DFT results

Compound & Symmetry & System & Functional & Phonon-limited resistivity at 300 K [μΩ cm] & experimental value \\
\hline
orthorhombic GeNi & Pnma & uniaxially strained by +3% along [010], zero transverse strain & r2SCAN & 12 & GeNi (Pnma): resistivity = 13.5 μΩ cm (film, 73 nm, 295 K) \\
CuPd$_{6}$Pt & Fm$\bar{3}$m & - & r2SCAN & 10 & - \\
RuCuAl6 & Fm-3m & - & r2SCAN & 22 & - \\
Al$_{2}$BCHf$_{4}$ & P$\bar{3}$m1 & - & r2SCAN & 40 & - \\
Al$_{2}$IrMo$_{5}$ & P$\bar{4}$m2 & - & r2SCAN & 27 & - \\
SnSi3 & Cmcm & - & PBEsol & 85 & - \\
PdSn & P6$_{3}$/mmc & - & r2SCAN & 12 & - \\
CuHfPd$_{2}$ & I4/mmm & - & PBEsol & 10 & - \\
AuZn$_{3}$ & P6$_{3}$/mmc & - & PBEsol & 6 & - \\
3C-Ag & - & biaxial ε$_{∥}$ = +0.75%, (110) plane & r2SCAN & 2 & unstrained Ag (Fm-3m): resistivity = 1.63 μΩ cm (293 K) \\
AgMgPtZn & F$\bar{4}$3m & - & PBEsol & 7 & - \\
MgPtScZn & F$\bar{4}$3m & - & r2SCAN & 15 & - \\
AlRe$_{2}$ & I4/mmm & - & PBEsol & 14 & - \\
IrRu$_{3}$ & Pmmm & - & PBEsol & 7 & - \\
CaGa$_{2}$Pd$_{4}$Y & P$\bar{6}$m2 & - & r2SCAN & 15 & - \\
RhRuScZr & F$\bar{4}$3m & - & PBEsol & 10 & - \\